Compound	Space group	System	Functional	Remark	Theoretical band gap E_g [eV]	observed
Bi2Sb2Se3Te3	P2/m	sheet, 2 layers	LDA	-	0.22	-
Sn2S3Se	P-1	-	PBEsol+D3(BJ)	-	0.95	-
LiAgMoO4	I-4	(100) surface, 10.1 Å film	HSE06	-	4.42	-
SrLa4Se5	I4/mmm	-	HSEsol	-	0.00	-
Gd2S3-type Sc2O3	-	-	mBEEF	-	3.08	Sc2O3 (Ia-3): band gap 5.7 eV
Mn3Au4	I4/mmm	(110) surface, 4.7 Å film	PBEsol+DMFT	not the ground state	0.00	-
BaCu2GaS4	I-42m	(1 0 0) facet, 9.5 Å film	HSE06	-	0.00	-
NiAgF2	R-3m	(11-20) surface, 5.8 Å film	HSE06	doubtful	0.39	-
Ti4CuNi7Al4	P-43m	-	r²SCAN	-	0.00	-
Ba3GeO	I4/mcm	-	LAK	-	0.20	Ba3GeO (Pnma): optical gap 0.58 eV (at an unstated temperature, by diffuse reflectance, on a polycrystal)
Nb4Rh	R-3m	-	LDA	-	0.00	-
Pd2CuIn4	R-3m	(10-11) surface, 7.3 Å film	PBEsol	-	0.00	-
TaNbMoMn	P4mm	(1 1 0) facet, 13.2 Å film	HISS	-	0.00	-
MnIr4	I4/m	-	HISS	not the ground state	0.00	-
SrCO3	Ama2	(1 1 0) facet, 10.7 Å film	r2SCAN+D4	-	5.03	-
V3Cr4	R3m	(11-20) surface, 10.1 Å film	HSE06	-	0.00	-